Simulation summary

Task: estimate the r2SCAN result for Ba₃B₂O₆ [R-3c].
Answer: E_f -3.02 eV atom⁻¹

Task: estimate the PBE result for HfGdN₂ [Fd-3m].
Answer: mass density 11.35 g/cm^3, formation energy with respect to competing phases 5 meV/atom, cohesive energy of the solid 6.85 eV atom⁻¹ and Fermi-level density of states 0.26 per eV per atom

Task: estimate the r2SCAN result for La₄AsP₃ [R-3m].
Answer: mass density 5.28 g/cm^3, formation energy with respect to competing phases 1 meV/atom and cohesive energy of the solid 5.42 eV atom⁻¹

Task: estimate the HSE06 result for NaK₃O₂ [R-3m].
Answer: volume 20.0 Å³/atom

Q: What does PBE give for ZrReSi [P-62m]?
A: The volume is 16.2 Å³/atom.

Task: estimate the G0W0 with the Bethe-Salpeter equation (from r²SCAN) result for Rb₂SbBrCl₄ [P1].
Answer: energy of the lowest-lying direct excitonic state at the G₀W₀+BSE level 4.41 eV and calculated electron–hole binding energy counted in the optical gap E_opt 1.35 eV

Task: estimate the r²SCAN+rVV10 result for CePbBr₆ [P-31c].
Answer: calculated E_gap 0.86 eV

Q: What does r²SCAN+U give for Fe₃Li₅O₈ [P1]?
A: The volume is 8.7 Å³/atom.

Q: What does PBE give for AlPtNi [P-3m1]?
A: The net spin moment is 0.00 Bohr magnetons per atom.

Task: estimate the r²SCAN+rVV10 result for VLi₃S₄ [I-42m].
Answer: bulk modulus B0 34 GPa

Task: estimate the r²SCAN+rVV10 result for Sn5Sb2Te8 [P-3m1].
Answer: E_f -0.22 eV atom⁻¹

Task: estimate the PBE result for MgNi11H6 [P-3m1].
Answer: E_f -0.05 eV atom⁻¹

Q: What does rev-vdW-DF2 give for Th₂N₂Te [I4/mmm]?
A: The mass density is 9.44 g/cm^3.
As measured, it has a density of 9.44 g/cm³ (U2N2Sb type, X-ray density, X-ray diffraction).

Q: What does r²SCAN+rVV10 give for TaLiO₂F₂ [P4/nmm]?
A: The calculated E_gap is 2.52 eV.

Task: estimate the HSE06 result for InTeCl [Pnnm].
Answer: calculated minimum direct energy gap 2.57 eV and calculated fundamental gap including spin–orbit effects 2.32 eV

Q: What does r²SCAN+rVV10 give for NiTa₃Se [Pmc2₁]?
A: The net spin moment is 0.00 Bohr magnetons per atom.

Task: estimate the r²SCAN+rVV10 result for KBO₄H₄ [I4cm].
Answer: mass density 2.13 g/cm^3, formation energy with respect to competing phases 14 meV/atom and cohesive energy of the solid 4.46 eV atom⁻¹

Q: What does PBE give for Co₅FeGe₄ [Cm]?
A: The net spin moment is 0.41 Bohr magnetons per atom.

Task: estimate the PBE result for FeMnCsS₃ [C222₁].
Answer: volume 27.0 Å³/atom

Q: What does PBE give for Ta₂Hf₂Si₂O₁₃ [C2]?
A: The net spin moment is 0.00 Bohr magnetons per atom.

Q: What does r2SCAN give for PbF3 [R-3m] (no spin)?
A: The mass density is 7.45 g/cm^3 and the cohesive energy of the solid is 3.63 eV atom⁻¹.

Q: What does HSE06 give for CdCaO₂ [Pmmm]?
A: The calculated E_gap is 2.58 eV.
When Cd0.5Ca0.5O (alloy, Fm-3m) is measured, the optical gap is 2.83 eV.

Q: What does r²SCAN+rVV10 give for Bi₂ScK₃ [Ibam]?
A: The net spin moment is 0.00 Bohr magnetons per atom.

Q: What does r²SCAN+U give for MoFeLiO₄Cl [P2₁/m]?
A: The degree of spin polarisation of a current flowing in the best direction is 0.0 %, the maximum altermagnetic splitting ΔE_max is 0.00 eV and the mean altermagnetic band splitting is 0.000 eV.

Task: estimate the evGW0 result for LiGaO2 [Pna21].
Answer: calculated E_gap 6.21 eV
Experimentally, it has an optical gap of 5.6 eV (at an unstated temperature, on a sample made by ion exchange).

Task: estimate the r2SCAN result for alpha-HC(NH₂)₂SnI₃ [Amm2].
Answer: net spin moment 0.00 Bohr magnetons per atom

Q: What does r2SCAN give for β-AgMgSb [P4/nmm]?
A: The mass density is 6.34 g/cm^3, the cohesive energy of the solid is 2.62 eV atom⁻¹ and the Fermi-level density of states is 0.10 per eV per atom.

Q: What does PBE give for Co₄YB [P6/mmm]?
A: The mass density is 7.52 g/cm^3, the formation energy with respect to competing phases is 11 meV/atom, the cohesive energy of the solid is 5.39 eV atom⁻¹ and the Fermi-level density of states is 1.29 per eV per atom.

Task: estimate the r2SCAN result for Al₂BeCuNi₄ [R-3m] (treated as non-magnetic).
Answer: E_f -0.44 eV atom⁻¹

Task: estimate the r²SCAN+rVV10 result for TlBF₄ [I4₁/amd].
Answer: volume 14.5 Å³/atom
In the lab, TlBF4 (Pnma) shows a volume of 16.96 Å³/atom (diffraction).

Task: estimate the r2SCAN result for BiLaBa₂O₆ [I4/m].
Answer: E_f -2.60 eV atom⁻¹

Task: estimate the HSE06 result for (NH4)2V2HCl5 [Pm].
Answer: Eg (HSE06) 4.24 eV